Simulation summary

crystal & space group & system & theory & remark & calculated electronic band gap [eV] & measured \\
\hline
Mo$_2$Re$_2$S$_3$Te$_5$ & P3m1 & at 2 GPa & DFT-HSE06 & - & 0.00 & - \\
PbGe$_{13}$Si$_2$ & P3m1 & - & DFT-PBEsol & - & 0.00 & - \\
Y$_4$CoNi$_3$Ga$_8$ & Cm & - & SG4 & - & 0.00 & - \\
Mo3WO12 & Cm & +3% biaxial strain in the (001) plane, other dimensions held & rev-vdW-DF2 & - & 1.92 & - \\
Sr2CrNbO6 & C2/m & spins alternating (110) planes & DFT-HSE06 & - & 3.74 & Sr2CrNbO6 (Fm-3m): band gap = 2.36 eV (diffuse reflectance) \\
Ca$_2$CdPBi & Cmc2$_1$ & - & GW (G₀W₀@r2SCAN) & - & 1.08 & - \\
PdAl$_2$ & Fm-3m & at 4 GPa & HISS+SOC & - & 0.00 & - \\
Ga6AlInAs7Sb & Cm & - & vdW-DF2 & - & 0.00 & - \\
Au5Zn3 & P4/mmm & +0.5% biaxial strain in the (001) plane & DFT-HSE06 & - & 0.00 & - \\
Au$_2$CoSn & Fm-3m & - & rev-vdW-DF2 & not the ground state & 0.00 & - \\
Nb$_2$SnReSe$_8$ & Cm & uniaxial strain ∥ [010]: +0.75% & PBEsol+DMFT & - & 0.00 & - \\
cubic BiInCs2I6 & Fm-3m, cubic & ε_biax = +3% in the (111) plane, all other strains zero & GW (G₀W₀@r2SCAN) & - & 1.69 & - \\
In$_2$Sc$_3$GaN$_6$ & Pm & - & DFT-r2SCAN & - & 1.66 & - \\
KBiSSe & R3m & R3m atomic arrangement with 33% mixed pairs & r2SCANh & - & 2.07 & - \\
ZnTiO$_3$ & R-3 & - & DFT-HSE06 & - & 3.83 & ZnTiO3 (cubic): optical gap = 3.36 eV (direct Tauc plot, phase assigned within multiphase powder, diffuse reflectance Tauc plot) \\
C$_{14}$H$_{14}$N$_4$O$_6$ & P-1 & - & DD-RSH-CAM & - & 5.97 & - \\
CaMgCu2As2 & P-3m1 & on the lattice of CaMgCu2P2 & HSE12s & - & 0.00 & - \\
Co2NiIn2 & R3m & - & HSE12 & - & 0.00 & - \\
Au$_2$AgIn & I4/mmm & - & DFT-HSE06 & - & 0.00 & - \\
C$_{20}$H$_{17}$ClN$_2$O$_4$ & P1 & - & HSE06+D3(BJ) & - & 4.08 & - \\
Cd3Hg2ZnSe6 & P3m1 & - & TASK & - & 0.94 & - \\
BiSb$_3$P$_4$Se$_4$ & P1 & in the BiSb$_3$P$_4$S$_4$ lattice & B3PW91 & - & 1.30 & - \\
Heusler FeCo2Ge & Fm-3m & -1% biaxial strain in the (110) plane & DFT (LDA) & - & 0.00 & - \\
CsO$_2$Cl & Cmcm & +1.5% isotropic strain within the (100) plane & DFT-HSE06 & - & 4.40 & - \\
MgAu$_5$Sn & P4/mmm & - & HSEsol & - & 0.00 & - \\
α-IrSn$_4$ & - & - & BEEF-vdW & - & 0.00 & IrSn4 (I41/acd): band gap = 0 eV (a metal, no gap) \\
Zr$_2$CoGe & P2$_1$/m & +1% (010) biaxial strain, out-of-plane dimension fixed & DFT-r2SCAN & - & 0.00 & - \\
Ru4CoAu4 & I4/mmm & -3.6% biaxial strain in the (100) plane & HISS & - & 0.00 & - \\
Nb2NiBi & P21/m & +1% biaxial strain in the (010) plane, other dimensions held & DFT-HSE06 & - & 0.00 & - \\
AlBN$_2$ & P-4m2 & +1.5% isotropic strain within the (110) plane & HSE06@PBE & - & 3.77 & - \\
CaIn$_2$ & P6$_3$/mmc & - & DFT-r2SCAN & - & 0.00 & - \\
CoRu5 & Amm2 & - & DFT-HSE06 & - & 0.00 & - \\